DFT results

We ran r2SCAN on Br substituting for B (3-fold site) in Ta3B4 (space group Immm) (1 in 20) and found that its lattice parameter a is 3.161 Å, its unit-cell parameter b is 3.341 Å, its unit-cell parameter c is 14.30 Å, its average distance from the dopant site to its 3 nearest neighbors is 2.257 Å and its relative change in volume per atom is 4.729 %. We ran WC on V_Bi⁰ (6-fold site) in hexagonal Au₂Bi₃ (space group P6₃/mmc, hexagonal) (30-site supercell, μ_Au at the Au-rich limit) (remark: doubtful: it includes the strain energy of another functional's geometry) and found that its E_f is 1.63 eV. When orthorhombic BaY₂NiO₅(100) surface (space group Immm, orthorhombic) (5.6 Å thick film) is calculated with HISS (remark: not the ground state; doubtful: it includes the strain energy of another functional's geometry), the surface energy γ is 1.50 J m⁻². We ran r2SCAN on orthorhombic V₁₁Fe(001) surface (space group Immm, orthorhombic) (6.2 Å thick film) and found that its vacuum work function is 4.89 eV. When Ga_Mg in cubic magnesia (space group Fm3̄m, cubic) (doped with 6.25% gallium) is calculated with HSE06 (remark: doubtful), the total magnetization of the cell is 0.999 μ_B and the largest atomic spin magnetic moment is 0.426 μ_B. We ran LDA on monoclinic Ba₂Pt₂In(100) surface (space group C2/c, monoclinic) (10.1 Å thick film) and found that its computed electronic band gap is 0.00 eV. When tetragonal CoNi₂Pt₂Pd (space group I4̄m2, tetragonal) is calculated with PET-OMat-S (machine-learned potential), the ΔHf is -0.06 eV atom⁻¹. When Cu_Ca (site 3 of 3) in breyite (calcium metasilicate) (site fraction 1/6) is calculated with PBEsol, the total magnetization of the cell is 1 μ_B and the largest atomic spin magnetic moment is 0.591 μ_B. We ran PBEsol on monoclinic NaAlSe₂(010) surface (space group C2/c, monoclinic) (4.4 Å thick film) and found that its IP is 5.81 eV. When orthorhombic LaPdIn₄(110) surface (space group Cmcm, orthorhombic) (4.4 Å thick film) is calculated with HISS, the computed electronic band gap is 0.00 eV. We ran PBEsol on tetragonal CaFeSn₃(100) surface (space group I4mm, tetragonal) (7.1 Å thick film) (remark: doubtful: the cells may differ in a second way, such as a distortion that only some of them made, so their differences needn't come from the stated change) and found that its largest atomic spin magnetic moment is 2.215 μ_B. When a neutral vanadium-on-silicon antisite defect (next to 8 Mo and 2 Si) in monoclinic TaVMo₈Si₆ (space group C2, monoclinic) (32-site supercell, all Δμ = 0 relative to the elemental phases) is calculated with HSE06 (remark: doubtful: it includes the strain energy of another functional's geometry), the E_f is 1.58 eV. We ran r2SCANh on monoclinic SrAlVO₅ (space group C2/c, monoclinic) and found that its computed width of the largest electronic gap close to EF is 3.521 eV and its computed energy separation between the highest filled and lowest empty states is 3.521 eV. We ran r2SCAN on V_B⁰ in tetragonal Al₃B₂As₅ (space group I4̄m2, tetragonal) (50-site supercell, all Δμ = 0 relative to the elemental phases) and found that its E_f is 1.58 eV. We ran r2SCAN on monoclinic calcium metaniobate (space group C2/m, monoclinic) and found that its ΔHf is -3.17 eV atom⁻¹. Experiment gives CaNb2O6 (Pbcn) a formation enthalpy of -2664 kJ/mol, or -3.068 eV/atom (powder, 298.15 K). We ran r2SCAN on tetragonal IrPd₂Zn₅ (space group I4/mmm, tetragonal) and found that its volume per atom is 13.8 A^3/atom.